First-principles data

rev-vdW-DF2 run on NiTiCl6 (space group R3) finished: volume = 22.1 Å³ per atom
AM05 run on Al1 B1 N3 Sc1 (space group No. 156) finished: volume = 10.1 Å³ per atom
PBE run on As1 Ba1 Sr1 (space group No. 44) finished: volume = 36.5 Å³ per atom
non-SCC DFTB (tight binding) run on 19H-carborundum, +3% biaxial strain in the (0001) plane finished: volume = 11.2 Å³ per atom [lab value: unstrained SiC (P3m1): volume = 10.34 Å³/atom (diffraction)]
PET-OMat-S (machine-learned potential) run on NbAs (space group I41md), +2% biaxial strain in the (110) plane finished: volume = 18.4 Å³ per atom [lab value: unstrained NbAs (I41md): volume = 17.39 Å³/atom (diffraction)]
r2SCAN+rVV10 run on InBN2 (space group P-62m) finished: volume = 12.2 Å³ per atom
PBEsol run on In1 Mo4 Se8 (space group No. 216), +1.5% uniaxial strain along [110] finished: volume = 20.9 Å³ per atom
MACE-MPA-0 (machine-learned potential) run on ordered Na0.5Li0.5AlSe2 (space group No. 20) finished: volume = 26.0 Å³ per atom
PBE+D3(BJ) run on Se4 Sn1 Ta1 (space group No. 164) finished: volume = 22.7 Å³ per atom
PBEsol run on Ta2 W3 (space group No. 69) finished: volume = 16.3 Å³ per atom
PBE run on ordered Ba0.5Ca0.5F2 (space group No. 166) finished: volume = 17.3 Å³ per atom
rev-vdW-DF2 run on Mo1 Se4 V1 (space group No. 187) finished: volume = 20.3 Å³ per atom
PBE+D3(BJ) run on Re1 S3 Se1 W1 (space group No. 156) finished: volume = 18.0 Å³ per atom
GFN1-xTB (tight binding) run on Mo1 S4 Ti1 (space group No. 187), at 4 GPa finished: volume = 16.5 Å³ per atom
PBE+D3(BJ) run on tetragonal BiOI (space group P4/nmm), +0.8% biaxial strain in the (001) plane finished: volume = 24.5 Å³ per atom [lab value: unstrained BiOI (P4/nmm): volume = 24.16 Å³/atom (diffraction)]
PBE+D3(BJ) run on NbWV2Se8 (space group P3m1), at 6 GPa finished: volume = 18.2 Å³ per atom